Task: estimate the DFT (r2SCAN) result for hexagonal iron germanide (P6/mmm) (remark: doubtful).
Answer: volume per atom 14.8 Å³ per atom
In experiments on FeGe (P213), the volume is 12.89 Å³/atom (diffraction).

Q: What does HSE06@PBE give for InN3Y2 (P-3m1) (+2% uniaxial strain along [0001])?
A: The calculated E_gap is 1.63 eV.

Task: estimate the DFT (r2SCAN) result for Be3HgS2Te2 (R3m).
Answer: heat of formation -0.50 eV atom⁻¹

Task: estimate the revPBE result for Co2Si (Fm-3m) (spins ferromagnetic).
Answer: maximum local spin moment 0.268 μ_B

Task: estimate the MACE-MPA-0 (machine-learned potential) result for O6RuSr2Zr (P4/mmm).
Answer: Voigt–Reuss–Hill shear modulus 74.10 GPa, Hill-averaged Young's modulus 191.9 GPa, second-order elastic constant C11 279.4 GPa, second-order elastic constant C12 92.02 GPa, second-order elastic constant C13 90.89 GPa and second-order elastic constant C33 299.2 GPa

Task: estimate the DFT (r2SCAN) result for BaSe3V (P6_3/mmc) (spins ferromagnetic) (remark: doubtful: it includes the strain energy of another functional's geometry).
Answer: heat of formation -1.42 eV atom⁻¹

Q: What does PET-OMat-S (machine-learned potential) give for In4AlN3Sb2 (Cm) (remark: doubtful: it relaxed to a cell whose proportions differ from the given one's by over 8%)?
A: The bulk modulus is 42 GPa.

Task: estimate the PBEsol0 result for GaO6Sc3 (R3) (-1.5% biaxial strain in the (11-20) plane).
Answer: calculated direct gap Eg,dir 6.994 eV

Q: What does DFT (PBE) give for CuAlO2 (I-42d) (remark: doubtful)?
A: The electronic density of states near the Fermi level (within about 0.2 eV) is 0.068 states/eV per atom.

Task: estimate the LAK result for SnGeSiS6 (Cc) (-1% biaxial strain in the (001) plane) (remark: doubtful).
Answer: hole eff. mass (directional harmonic avg.) 1.337 m_e

Task: estimate the CHGNet 0.3.0 (machine-learned potential) result for Ruddlesden-Popper strontium orthostannate (I4/mmm).
Answer: volume per atom 15.4 Å³ per atom

Q: What does DFT (PBEsol) give for ordered Hg0.5Zn0.5S (Cm) (+1.6% biaxial strain in the (001) plane, other dimensions held)?
A: The calculated direct gap Eg,dir is 0.349 eV.

Task: estimate the DFT (PBEsol) result for ordered ScIn0.5Ga0.5O3 (R3) (-1.5% uniaxial strain along [1-100]).
Answer: calculated direct gap Eg,dir 3.282 eV

Q: What does DFT-LDA give for ordered CsI0.5Br0.5 (Fm-3m) (remark: without LO-TO splitting)?
A: The highest phonon wavenumber at q = 0 (without LO–TO splitting) is 81 cm⁻¹.

Q: What does DFT (r2SCAN) give for GeO4Zr (P-4m2) (remark: doubtful)?
A: The hole eff. mass (directional harmonic avg.) is 1.577 m_e.

Q: What does RPBE give for high-temperature clinoenstatite (magnesium metasilicate) (+1% uniaxial strain along [100])?
A: The calculated direct gap Eg,dir is 4.979 eV.
Experimentally, unstrained MgSiO3 (enstatite, Pbca) has a band gap of 8.8 eV (300 K, normal-incidence specular reflectance).

Q: What does DFT (PBE) give for N3Nb2Zr (P-3m1) (on the lattice of TiNb2N3)?
A: The avg. NN distance rNN is 2.172 Å and the Zr-site bond length averaged over the 6 nearest neighbours is 2.210 Å.

Q: What does DFT (PBEsol) give for PbV3 (P6_3/mmc)?
A: The electronic density of states near the Fermi level (within about 0.2 eV) is 1.343 states/eV per atom.

Q: What does DFT-LDA give for a freestanding sheet of Sb2Se2Te (+0.8% biaxial strain in its plane) (remark: doubtful)?
A: The electron affinity is 5.08 eV.

Task: estimate the RPBE result for Fe3Mn (C2/m) (+4.5% uniaxial strain along [001]).
Answer: magnetic moment per atom 0.00 Bohr magnetons per atom

Task: estimate the DFT (r2SCAN) result for C15 TaV2.
Answer: electronic density of states near the Fermi level (within about 0.2 eV) 1.306 states/eV per atom

Q: What does PBE+U give for Al5La3MnO14 (P321)?
A: The maximum local spin moment is 3.110 μ_B.

Q: What does DFT (PBEsol) give for GeO2PbTe (I4mm)?
A: The ρ is 8.125 g/cc, the avg. NN distance rNN is 2.348 Å, the a is 3.631 Å, the c is 13.63 Å and the Ge-site bond length averaged over the 4 nearest neighbours is 2.018 Å.

Task: estimate the DFT (PBEsol) result for O7Sn2Sr3 (I4/mmm).
Answer: calculated E_gap 2.19 eV